Calculated properties

| compound | symmetry | case | method | remark | result | expt. |
|---|---|---|---|---|---|---|
| tetragonal Mn₂AlSi | #139 | - | PBEsol+SOC | - | DOS near E_F (about ±0.2 eV) 0.556 states/eV per atom; largest local spin magnetic moment μ_spin 2.125 μ_B; largest absolute orbital contribution to an atom's magnetic moment 0.022 μ_B | - |
| NbCoNiAl | F-43m | neutral Ni vacancy, 32-atom cell | PBEsol | - | DOS near E_F (about ±0.4 eV) 0.872 states/eV per atom; spin polarisation near the Fermi level -15.65 %; total magnetization of the cell 6.25 μ_B; largest local spin magnetic moment μ_spin 0.853 μ_B | - |
| orthorhombic BaCa₃Co₂Na₂N₂ | #69 | - | PBEsol | - | bulk modulus B_0 55 GPa | - |
| RuCrP2 | Pmc21 | (110) surface, 8.1 Å film | PBEsol | doubtful | DOS near E_F (about ±0.2 eV) 0.650 states/eV per atom; spin polarisation near the Fermi level 8.80 %; largest local spin magnetic moment μ_spin 1.597 μ_B | - |
| alpha-Nb₂C | #62 | (010) facet, 7.7 Å thick film | PBEsol | - | surface energy per unit area 3.35 J/m² | - |
| Ga2AlN3 | Cc | neutral Ga vacancy (site 1 of 2), 36-atom cell | mBEEF | - | calculated largest E_g near the Fermi energy 1.698 eV; calculated E_LUMO − E_HOMO 0.170 eV | Ga2AlN3 (alloy, P63mc): band gap = 4.09 eV (film, photoluminescence peak) |
| tetragonal LaIrRhAs₂ | #129 | (100) facet, 8.6 Å thick film | r²SCAN+D3(BJ)-ATM+SOC | doubtful: it includes the strain energy of another functional's geometry | surface energy per unit area 1.25 J/m² | - |
| Fe8Pt3Ni | Pmmm | neutral Fe vacancy (site 4 of 5), 48-atom cell, from the pure elements | PBEsol | - | energy of formation 1.70 eV | - |
| rhombohedral Pb₃SnO₆ | #148 | - | LDA | doubtful: it includes the strain energy of another functional's geometry | formation energy per atom -1.32 eV per atom | - |
| SrLaAgS2Te | Cmcm | neutral Te-on-S antisite, 36-atom cell, from the pure elements | r²SCAN | - | energy of formation 0.84 eV | - |
| trigonal Mn₂Ga₂Se₅ | #164 | - | r²SCAN+rVV10 | not the ground state | unit-cell edge length a 3.865 angstrom; lattice parameter c 16.01 angstrom; ρ_calc 5.163 g/cm^3; average nearest-neighbour interatomic distance 2.471 angstrom; average interlayer spacing 16.01 angstrom | - |
| cubic ScIrNiIn | #216 | neutral scandium on the iridium site (ScIr), simulation box of 32 atoms | r²SCAN | - | average nearest-neighbor outward relaxation at the defect site 0.112 angstrom; max. displacement of host atoms 0.142 angstrom | - |
| orthorhombic MgVO₃ | #63 | - | LDA | - | largest local spin magnetic moment μ_spin 0.968 μ_B | - |
| tetragonal RbMgSb | #129 | (100) facet, 12.1 Å thick film | HSE06 | - | calculated direct band gap 1.408 eV | - |
| orthorhombic InGaSb₂ | #31 | mercury replacing indium (HgIn) (site 2 of 2), site fraction 1/8 | r²SCAN+rVV10 | doubtful: it includes the strain energy of another functional's geometry | substitutional energy 0.85 eV | - |
| monoclinic Hf₆PdCu | #12 | cadmium replacing copper (CdCu), site fraction 1/4 | HSE06 | - | DOS near E_F (about ±0.4 eV) 0.708 states/eV per atom | - |
| rhombohedral SrPtAl₂ | #166 | neutral platinum on the aluminum site (PtAl), pure-element reservoirs, 32-atom supercell | PBEsol | doubtful | energy of formation -0.18 eV | - |
| hexagonal HfNbN₂ | #187 | phosphorus replacing nitrogen (PN) (next to 3 Hf and 3 Nb), site fraction 1/24 | SOGGA | - | substitutional energy 3.78 eV | - |
| Sc6IrO12 | R-3 | - | HISS | - | net spin moment 0.16 Bohr magnetons per atom | - |
| MgCd3Zn2O6 | R3 | neutral O vacancy (site 1 of 4), 24-atom cell, from the pure elements | PBEsol | - | energy of formation 2.21 eV | - |
| Sc5Co4Ga | P4/mmm | - | PBEsol | - | polycrystalline transverse sound velocity 3.083 km/s; elastic Debye temperature θ_D 412.8 K | - |
| tetragonal LaPd₄Sn₂ | #140 | (101) facet, 8.8 Å thick film | PBEsol | - | surface energy per unit area 1.33 J/m² | - |
| monoclinic BaCuSn | #12 | - | optB86b-vdW | - | calculated electronic band gap 0.00 eV | - |
| rhombohedral Ti₂AgAl₃ | #166 | - | r²SCAN+D3(BJ) | - | DOS near E_F (about ±0.4 eV) 0.521 states/eV per atom; spin polarisation near the Fermi level -34.60 %; largest local spin magnetic moment μ_spin 0.778 μ_B | - |
| orthorhombic SnS | #38 | phosphorus replacing sulfur (PS) (4-fold site), site fraction 1/12 | r²SCAN+rVV10 | - | unit-cell edge length a 3.868 angstrom; cell length b 9.459 angstrom; lattice parameter c 8.328 angstrom; ⟨d⟩ from the doped site to its 4 NNs 2.618 angstrom; volume change per atom -0.849 % | - |
| beta-OsP4 | P-1 | (001) surface, 11.7 Å film | HISS | - | calculated direct band gap 1.401 eV | bulk OsP4 (h, triclinic, P-1): band gap = 0.6 eV (powder, 450 to 500 K, thermal gap, twice the resistivity activation energy, resistivity vs temperature) |
| orthorhombic CsAuZnTe₂ | #67 | mercury replacing gold (HgAu), 25% Hg substitution | r²SCAN | - | unit-cell edge length a 6.536 angstrom; cell length b 14.77 angstrom; lattice parameter c 7.455 angstrom; ⟨d⟩ from the doped site to its 2 NNs 3.027 angstrom; volume change per atom 2.307 % | - |
| hexagonal Mg₃BN₃ | - | - | r²SCAN | - | unit-cell edge length a 3.535 angstrom; lattice parameter c 16.00 angstrom | a = 3.545, c = 16.035 Å (diffraction) |
| rhombohedral NaBa₃IrO₆ | #167 | neutral sodium monovacancy (VNa), simulation box of 44 atoms | r²SCAN | - | average nearest-neighbor outward relaxation at the defect site 0.072 angstrom; max. displacement of host atoms 0.090 angstrom | - |
| tetragonal SnSi₉ | #82 | neutral tin monovacancy (VSn), Sn-rich limit, 40-atom supercell | MACE-MPA-0 (machine-learned potential) | - | energy of formation 2.47 eV | - |
| triclinic Na₄CoO₄ | #2 | - | HSE06 | not the ground state | calculated largest E_g near the Fermi energy 3.115 eV; calculated E_LUMO − E_HOMO 3.115 eV; largest local spin magnetic moment μ_spin 3.191 μ_B | - |
| monoclinic Pd₂Ni | #12 | (100) facet, 9.8 Å thick film | LDA | - | work function Φ 5.22 eV | - |